Calculated properties

Formula	Space group	Case	Theory	Remark	Result	measured
ordered Mg0.5Zn0.5O (100) surface	Pmn21	8.3 Å film	PBE	-	VBM depth below vacuum 5.74 eV	-
ordered In0.5Ga0.5P (11-20) surface	P3m1	6.0 Å film	PBEsol	-	VBM depth below vacuum 5.54 eV	-
MgAl2	-	(0001) film, about 7 Å thick ({111} on the underlying cubic axes), with Tl for the outermost Al	LDA+SOC	-	average DOS within approximately ±0.2 eV of the Fermi level 0.438 states/eV per atom	-
Mg2ZnO3	Immm	N substituting for O (site 1 of 2), 1 in 15	PBEsol	-	total spin magnetic moment of the cell 0.999 μB; maximum local spin moment 0.318 μB	-
AlB5O	C2/m	-	PBEsol	-	conduction-band effective mass 0.37 m0	-
ordered Ga0.5Al0.25In0.25P	Pm	-	MACE-MPA-0 (machine-learned potential)	-	formation energy per atom -0.40 eV per atom	-
Hf3Nb5C7N	Amm2	-	PET-MAD-S 1.6 (machine-learned potential)	-	mean atomic volume 11.6 Å3/atom	-
α-SnO	P4/nmm	F substituting for O, 1 in 16	PBE+D3(BJ)	-	average DOS within approximately ±0.4 eV of the Fermi level 0.069 states/eV per atom	-
ordered Ga0.5Al0.5N	P3m1	Vac(Al)^{0}, 36-atom cell	PBE	doubtful	total spin magnetic moment of the cell 3 μB	-
WGeSi	Cmcm	-	r²SCAN	-	average DOS within approximately ±0.2 eV of the Fermi level 0.115 states/eV per atom	-
ordered W0.5Mo0.5Si2	C2/m	-	PET-OMAD-S (machine-learned potential)	-	isotropic shear modulus μ (Hill approximation) 163.6 GPa; polycrystalline Young's modulus (Hill) 389.0 GPa	-
yttrium niobate (YNbO4)	P21	-	MACE-MPA-0 (machine-learned potential)	-	mean atomic volume 12.5 Å3/atom	YNbO4 (C2/c): volume = 12.22 Å³/atom (diffraction)
CoPtGeSi	P21	-	LDA	doubtful: it includes the strain energy of another functional's geometry	formation energy per atom -0.34 eV per atom	-
beta-zirconium nitride chloride	-	sheet, 1 layer	r²SCAN	-	conduction-band effective mass 0.54 m0	-
chalcopyrite copper indium diselenide (110) surface	I-42d	4.1 Å film	r²SCAN	-	mean distance to the closest neighbouring atom 2.438 angstrom; film thickness (nucleus to nucleus) 2.711 angstrom; minimum distance between any two atoms 2.328 angstrom	-
MgZn2O3	P21	La substituting for Mg, 1 in 4	SCAN	doubtful: it includes the strain energy of another functional's geometry	substitution energy 0.53 eV	-